| Formula | Space group | System | Theory | Remark | Theoretical Eg [eV] | lab value |
|---|---|---|---|---|---|---|
| Ag2 Ge1 Hg1 S1 Te3 | P1 | - | evGW@r²SCAN | - | 0.82 | - |
| Al1 Si1 Ta4 (100) surface | I422 | thickness t = 6.2 Å | PBEsol | - | 0.00 | - |
| CaCuAl | Pnma | - | HSE06 | - | 0.00 | - |
| Nb1 Ta3 V1 | C2/m | - | HSE12s | - | 0.00 | - |
| Al3 B1 N1 P3 (010) surface | Cm | thickness t = 5.2 Å | HSE12 | - | 1.07 | - |
| Ag6 Pt5 | - | (100)-oriented film, film thickness ~9 Å, {211}-oriented with respect to the parent cubic axes, Ni in place of the outermost Pt | HSE06 | - | 0.00 | - |
| ordered Hg0.4Zn0.6Te | R3m | - | HSEsol | - | 0.85 | - |
| TiSiO4 | P-421m | (001) surface, 17.1 Å film | r2SCAN | - | 1.96 | - |
| ordered Zr0.5Ti0.5O2 (100) surface | P-421m | thickness t = 4.7 Å | LDA+U | - | 3.65 | bulk Zr0.5Ti0.5O2 (alloy, Pbcn): band gap 3.65 eV (diffuse reflectance at room temperature) |
| thallic fluoride (TlF3) | Pnma | (100) slab, thickness t = 8.8 Å | HLE17 | - | 1.53 | - |
| RbMnO4 | Pnma | (001) surface, 3.8 Å film | optPBE-vdW | - | 2.36 | - |
| Au1 Ti1 Zr2 (110) surface | P4/mmm | thickness t = 4.4 Å | BEEF-vdW | - | 0.00 | - |
| ordered HfS1.5Se0.5 | Pm | atomically thin sheet, 1L nanosheet | HSE06+D3 | - | 1.69 | - |
| Cm3CdO4 | Pm-3m | - | HSEsol | not the ground state; doubtful | 0.00 | - |
| Mg3 O5 Sr1 Zn1 | Cm | - | HSE06 | - | 4.21 | - |
| La1 Zr8 | I4/mmm | - | HSE06 | - | 0.00 | - |
| Pb1 S1 Sn1 Te1 (010) surface | P21/m | thickness t = 8.6 Å | HSE06 | - | 1.50 | - |
| C1 N5 Nb4 Ta2 (100) surface | C2/m | thickness t = 5.6 Å | HSE06 | - | 0.00 | - |
| Al5 Co4 V1 (110) surface | P4/mmm | thickness t = 4.0 Å | HSE06 | - | 0.00 | - |
| Cu2 Nb1 (11-20) surface | P6/mmm | thickness t = 6.4 Å | HSE12s+SOC | - | 0.00 | - |
| Te | Pm-3m | (110) surface, 11.1 Å film | PBEsol | - | 0.00 | bulk Te (trigonal): band gap 0.33 eV (300 K, direct) |
| Ir1 Ni3 Rh3 W1 | P-4m2 | - | HSE06 | - | 0.00 | - |
| CsTiSeS2 | P-1 | (100) surface, 21.5 Å film | HSEsol+SOC | - | 1.74 | - |
| Ga1 Rh1 Zn2 (0001) surface | P63/mmc | thickness t = 11.9 Å | r2SCAN | - | 0.00 | - |